Calculated properties

When monoclinic magnesium tungsten oxide (+2% isotropic strain within the (001) plane) is calculated with HSE06, the volume is 11.2 Å³ per atom. As measured, unstrained MgWO4 (P2/c) has a volume of 11.00 Å³/atom (diffraction).
We ran TM on the lutetium copper oxide LuCuO2 [P63/mmc, No. 194] and found that its volume is 14.6 Å³ per atom.
We ran PBEsol on Cs2ThSnS4 [P2/m] and found that its volume is 30.5 Å³ per atom.
When In3GaPAs3 [R3m, No. 160] is calculated with PBEsol, the volume is 26.1 Å³ per atom.
We ran r2SCAN on Ta2HfAsP2 [Amm2, No. 38] and found that its volume is 17.1 Å³ per atom.
When Hf5Pd3 [P4/mmm] is calculated with HSE06, the volume is 19.3 Å³ per atom.
When the zinc gallium nitride ZnGa3N4 [P-43m, No. 215] is calculated with HSE06, the volume is 11.5 Å³ per atom.
When Sr2ZnCd3Sn2Si2 [C2, No. 5] is calculated with r2SCAN, the volume is 24.5 Å³ per atom.
When MoNAs [Cmc21, No. 36] is calculated with PBEsol, the volume is 12.3 Å³ per atom.
When the cesium sodium arsenide CsNa2As [Fm-3m, No. 225] is calculated with PBEsol, the volume is 28.1 Å³ per atom.
We ran r2SCAN on the yttrium scandium indium nitride YScIn2N4 [I-4m2, No. 119] (+1.5% isotropic strain within the (001) plane) and found that its volume is 13.2 Å³ per atom.
We ran HSE12s on YAgCu intermetallic [I4mm, No. 107] and found that its volume is 20.1 Å³ per atom.
We ran HSE06 on ZrIr2Cu [P4/mmm] and found that its volume is 14.9 Å³ per atom.
When Ca2GeTe2F2 [P-4m2, No. 115] is calculated with PBEsol, the volume is 22.9 Å³ per atom.
When Ta2FeCoNi4 intermetallic [Cmmm, No. 65] is calculated with EAM (force field), the volume is 12.0 Å³ per atom.
When Al3N2P [Imm2] (+1.6% biaxial strain in the (001) plane) is calculated with PET-OMat-S (machine-learned potential), the volume is 13.5 Å³ per atom.